Computed values

DFT-LDA predicts that Ga2Sc3N5 (R3m) has a computed smallest direct gap of 2.280 eV.

HSE06+D3(BJ) predicts that SnPt2S4Se2 (P3m1, No. 156) (+3% uniaxial strain along [1-100], other dimensions held) has a computed smallest direct gap of 1.432 eV, an energy relative to the unstrained cell of 10.53 meV/atom and a uniaxial stress, positive in tension of 5.673 GPa.

TPSSh gives LiHfNO (Pmmn, No. 59) a computed smallest direct gap of 2.775 eV.

DD-RSH-CAM gives NaAgIn2S4 (I-4, No. 82) a computed smallest direct gap of 2.879 eV.

r²SCAN+D3(BJ) gives AlBiSe (P21/m, No. 11) (+1.2% uniaxial strain along [010]) a computed smallest direct gap of 1.067 eV.

HSE06 hybrid DFT gives MgZn2Se2Te (P3m1) a computed smallest direct gap of 1.449 eV.

HSE06 hybrid DFT gives In3Al2As5 (I-4m2, No. 119) a computed smallest direct gap of 1.125 eV.

DFT (PBEsol) gives Cu2ZnSiSe2Te2 (Fmm2, No. 42) (+1% uniaxial strain along [001]) (remark: doubtful: the gap is so narrow that the bands may be crossed or inverted) a computed smallest direct gap of 0.121 eV.

GW (G0W0@r²SCAN) predicts that Sr2GeO4 (P21/m) (at 4 GPa) has a computed smallest direct gap of 6.271 eV.

r²SCAN+D3(BJ) predicts that Li2TiF6 (P-31m, No. 162) has a computed smallest direct gap of 5.339 eV.

WC gives Y2ScGaN4 (Pmmm) (on the lattice of Y2ScInN4) a computed smallest direct gap of 0.349 eV.

HSE06 hybrid DFT gives SnSiS2Se2 (C2) (on the lattice of GeSiS2Se2) a computed smallest direct gap of 2.825 eV.

HSE06 hybrid DFT predicts that beta-Si3N4 has a computed smallest direct gap of 6.050 eV. In experiments on Si3N4 (cubic spinel, Fd-3m), the band gap is 4.8 eV (powder, soft X-ray absorption and emission spectroscopy).

HSE06 hybrid DFT gives chalcopyrite CuInS2 (I-42d) a computed smallest direct gap of 1.291 eV. Measurements on it find a band gap of 1.43 eV (chalcopyrite).

GW (G0W0@HSE06) predicts that Pb4SnS3Se2 (Imm2) has a computed smallest direct gap of 0.424 eV.

HSE06+D3 gives MgGa2Se4 (R-3m, No. 166) (on the lattice of MgAl2Se4) a computed smallest direct gap of 1.355 eV. Experiment gives unstrained MgGa2Se4 (R-3m) a band gap of 2.2 eV (290 K, optical absorption).

HSE06 hybrid DFT predicts that Pb3Sn2SeTe4 (I4mm, No. 107) (at 3 GPa) has a computed smallest direct gap of 0.229 eV.

DFT (PBEsol) gives Cs2SnCl5I (I4mm) a computed smallest direct gap of 1.536 eV.

HSE06 hybrid DFT gives Al7NP6 (I-4m2) a computed smallest direct gap of 2.216 eV.

DSH predicts that GaAlB2N4 (Pm, No. 6) (-3% biaxial strain in the (010) plane) has a computed smallest direct gap of 6.247 eV.

DFT (PBEsol) predicts that 2H-ScCuO2 (+2% uniaxial strain along [0001]) has a computed smallest direct gap of 2.270 eV. Experimentally, unstrained ScCuO2 (3-layer polytype, R-3m) has an optical gap of 3.88 eV (powder, UV-vis absorption spectra).

DFT-LDA gives Na3Ag3Sb2 (R-3m) (-1% uniaxial strain along [0001]) a computed smallest direct gap of 0.545 eV.

DFT (PBEsol) gives Mg3CdSTe3 (R3m) a computed smallest direct gap of 1.594 eV.

DD-r²SCANH+SOC predicts that TiNBr (R-3m) (on the lattice of ZrNBr) has a computed smallest direct gap of 2.511 eV.

HSE06 hybrid DFT predicts that Mg2CdZnSe4 (Cm) (-1.6% biaxial strain in the (001) plane) has a computed smallest direct gap of 2.594 eV.

HSE06 hybrid DFT gives AgNaSn2Br6 (R3, No. 146) (on the lattice of AgNaSn2Cl6) a computed smallest direct gap of 2.926 eV.

r2SCAN meta-GGA predicts that InGaBP3 (P63mc, No. 186) has a computed smallest direct gap of 0.175 eV.

HSE06 hybrid DFT predicts that MgTiRhGa (F-43m, No. 216) has a computed smallest direct gap of 1.839 eV.

r2SCAN meta-GGA predicts that TeO3 (R-3c) (remark: doubtful: two programs disagree under PBEsol) has a computed smallest direct gap of 1.966 eV.

HISS predicts that In3Ga2AsSb4 (R3m, No. 160) has a computed smallest direct gap of 0.311 eV.

HSE06 hybrid DFT gives In2PSb (I-42d, No. 122) a computed smallest direct gap of 0.689 eV.

r2SCAN meta-GGA gives LiYSe2 (P4/mmm, No. 123) (on the lattice of LiYS2) a computed smallest direct gap of 0.324 eV.